DFT results

* VBiSe₄ in Cmcm: PBE+D3(BJ) V/N 28.4 Å^3/atom
* CrFeCo4Ge2 in R-3m, +1% biaxial strain in the (0001) plane: PBEsol (remark: doubtful: the average over energy may be far from the value at the Fermi level itself, and can even change the other way) average DOS within approximately ±0.2 eV of the Fermi level 0.504 states/eV per atom, spin polarisation of the electronic states near the Fermi level 32.71 %
* TaNbP2 in Imm2, Imm2 order with 50% unlike pairs: LDA energy difference ΔE with respect to the Imm2 arrangement having 33% dissimilar-atom pairs -0.288 meV/atom
* Zn5S3SeTe in Imm2, -1.5% biaxial strain in the (001) plane: HSE06 calculated energy band gap 2.00 eV
* Ni₄Pt₂FeMn in C2/m, +0.75% uniaxial strain along [001]: MACE-MPA-0 (machine-learned potential) V/N 12.8 Å^3/atom
* B20 CoGe in P213: PET-OMat-S (machine-learned potential) V/N 12.5 Å^3/atom
* 2H-zinc monoselenide: PBE isotropic shear modulus μ (Hill approximation) 26.68 GPa, E_Hill 69.22 GPa, C11 94.58 GPa, C12 42.32 GPa, C13 31.28 GPa [observed: ZnSe (F-43m): shear modulus = 28.5 GPa (polycrystal), Young's modulus = 70 GPa (polycrystal, CVD)]
* CdSiS₂ in P6̄m2: rev-vdW-DF2 cell length a 4.109 angstrom, lattice constant c 12.28 angstrom, calculated density 3.784 g/cm3, ⟨dNN⟩ 2.373 angstrom
* CsCl-type SiRu: revTPSS average DOS within approximately ±0.2 eV of the Fermi level 0.112 states/eV per atom
* ScIn3O6 in R3, -1.5% biaxial strain in the (0001) plane: WC V/N 12.5 Å^3/atom
* Si₃C₂Ge in Cmc2₁, at 8 GPa: PBE (remark: doubtful) average DOS within approximately ±0.4 eV of the Fermi level 0.209 states/eV per atom
* rhombohedral KNbO3 in R3m, -2.4% uniaxial strain along [11-20]: optB88-vdW (remark: without LO-TO splitting) top zone-centre optical mode 593 cm⁻¹ [observed: unstrained KNbO3 (R3m): highest zone-centre phonon = 600 cm⁻¹ (A1(TO) frequency)]